| formula | space group | case | theory | V/N [Å³/atom] | experiment |
|---|---|---|---|---|---|
| hexagonal Li3Sb | P63/mmc | at 4.5 GPa | DFT-PBE | 17.6 | Li3Sb (P63/mmc) at ambient pressure: volume 19.88 Å³/atom (diffraction) |
| NaMoSO | R3m | - | DFT (r2SCAN) | 13.6 | - |
| LiAgSiSe3 | Cc | at 6 GPa | DFT-PBEsol | 19.0 | - |
| Zn2SSe | P6_3mc | - | PET-MAD-S 1.6 (machine-learned potential) | 21.1 | - |
| rock-salt tin monophosphide | - | +1.5% uniaxial strain along [001] | PET-MAD-S 1.6 (machine-learned potential) | 21.6 | - |
| La2NbVO8 | I-4 | - | DFT-PBEsol | 13.6 | - |
| Rb4ZrPtBr12 | P-3m1 | - | DFT-PBE | 37.6 | - |
| Cd2HgZn2S5 | Cm | +0.5% uniaxial strain along [010] | PET-MAD-S 1.6 (machine-learned potential) | 23.0 | - |
| zinc-blende SiGe | F-43m | - | DFT (r2SCAN) | 21.3 | - |
| SnGe | I-4m2 | - | DFT-PBE | 24.2 | - |
| FeYAsS | P4/nmm | spins alternating (110) planes | DFT-PBE | 19.7 | - |
| MgCu5O6 | Cm | - | MACE-MPA-0 (machine-learned potential) | 11.7 | - |